Pb3BaF12 [Cm] by G₀W₀@r2SCAN (with r2SCAN's spin-orbit coupling added) → computed least direct gap by G0W0 with spin-orbit coupling 5.07 eV, computed excess of the least direct gap over the band gap by G0W0 with spin-orbit coupling 0.05 eV
Pb2CaO3 [I4/mmm] by r2SCAN meta-GGA (remark: without LO-TO splitting) → top optical phonon 427 cm⁻¹
GaNa4Ge [P4/nmm] by r2SCAN meta-GGA → volume 30 Å³ per atom
yttrium oxybromide [R-3m] by HSE06 hybrid DFT → computed least direct gap 5.36 eV
tetratin triphosphide [R-3m] by r2SCAN meta-GGA → volume 23 Å³ per atom
RuYNaH6 [F-43m] by at 0 K, r2SCAN → largest clamped Pockels coefficient r 9.18 pm/V, largest clamped n³r 99.4 pm/V, clamped n³r over the permittivity along the field in the best direction 8.42 pm/V
Zn5Y [P6/mmm] by r2SCAN meta-GGA → energy of formation -0.3 eV per atom
copper monotelluride [R-3m] by r2SCAN+rVV10 → volume 23 Å³ per atom [measured: CuTe (Pmmn): volume 21.37 Å³/atom (diffraction)]
BaB2C6 [Fmm2] by PBEsol, Reuss's bound at 300 K → Reuss bulk modulus at 300 K by PBEsol 92.9 GPa
MoSb4 [P4/mcc] by r2SCAN+rVV10 → density 7.52 g/cm³, cohesive energy 3.33 eV/atom, states at Fermi level 0.37 per eV per atom
Zn2Si2O9B2 [P-4] by r2SCAN+rVV10 → computed band gap 4.0 eV
rubidium graphite [Pmmm] by r2SCAN meta-GGA → density 2.50 g/cm³, cohesive energy 6.90 eV/atom, states at Fermi level 0.253 per eV per atom
Zr3Nb6Ge2C7 [R-3m] by r2SCAN meta-GGA → energy of formation -0.7 eV per atom
Sn2GaPd5 [I4/mcm] by r2SCAN meta-GGA → net moment 0.0 μB per atom
MgCuP [Pnma] by HSE06 hybrid DFT → computed least direct gap 1.45 eV
SnF3 [R-3] by r2SCAN+rVV10 with independent particles and HSE06's gap → electronic permittivity by independent particles 2.72, Abbe number 24.8, spread of the onset of absorption between polarisations 0.20 eV, absorption coefficient at 589 nm 0.00 per μm